First-principles data

formula, symmetry, case, theory, calculated E_gap [eV], experimental value
Ag2 Gd3 Ni1, "P4/mmm, No. 123", -, hybrid DFT (HSE06), 0.00, -
S4 Sn1 V1, "P2/m, No. 10", -, HISS, 0.00, -
B1 magnesium telluride, -, -, TASK, 2.36, MgTe (phase not stated): band gap = 3.6 eV
L11 PtCu, R-3m, -, N12-SX, 0.00, -
In6PAs3Sb2, P3m1, -, hybrid DFT (HSE06), 0.00, -
Be2CdZn2Te5, R3m, -, hybrid DFT (HSE06), 2.35, -
Au1 Ni2 Pb1, "P4/mmm, No. 123", -, HSE12s, 0.00, -
Sr2V2O7, C2/m, on the lattice of Ba2V2O7, hybrid DFT (HSE06), 4.82, "unstrained Sr2V2O7 (P-1): band gap = 2.97 eV (powder, UV-visible absorption edge)"
Cd2YSbO6, R3, -, M05-2X, 6.94, -
Cd1 Li1 Na1 O2, "P3m1, No. 156", -1.5% equibiaxial strain in (11-20), AM05, 1.00, -
Hf2 Nb1 Si2 Ta1, "Immm, No. 71", -, HISS, 0.00, -
Ba1 N2 Sn1, "P4/nmm, No. 129", -, WC, 0.00, -
molybdenum mononitride, "Pm-3m, No. 221", -, PBEsol+DMFT, 0.00, "MoN (phase not stated): band gap = 0 eV (a metal, no gap)"
B1 Ga3 P4, "R3m, No. 160", uniaxially strained by -2% along [0001], DD-r2SCANH, 1.50, -
Al1 B1 In1 P3, "Cm, No. 8", at the lattice parameters of InAlBAs3, GW (G0W0@PBEsol), 1.33, -
wolframite-type scandium orthoniobate, -, +1% equibiaxial strain in (001), hybrid DFT (HSE06), 5.12, "unstrained ScNbO4 (monoclinic wolframite-type, P2/c): band gap = 4.8 eV (powder, UV-vis diffuse reflectance)"
S1 Se1 Si1, "C2/m, No. 12", "ε_biax = -4.5% in the (001) plane, all other strains zero", HSE06+D3, 3.25, -
L12 ZrAl3, Pm-3m, -, HISS+SOC, 0.00, "ZrAl3 (tetragonal, I4/mmm): band gap = 0 eV (a metal, no gap)"
Al5 Nb3, "Fmm2, No. 42", -, hybrid DFT (HSE06), 0.00, -
Al3 Hf2 Ni1, "R-3m, No. 166", -, hybrid DFT (HSE06), 0.00, -
C1 Hf2 N1 Nb1, "R3m, No. 160", -, hybrid DFT (HSE06), 0.00, -
Ge2 Ti2 V1 Zr1, "P-4m2, No. 115", -, HSE12s+SOC, 0.00, -
Ca2 Cu2 Ge1 Si1, "P-6m2, No. 187", -, DFT (LDA), 0.00, -
Ca1 Cl1 O1, "C2/m, No. 12", -, HSE06+D3(BJ), 5.21, -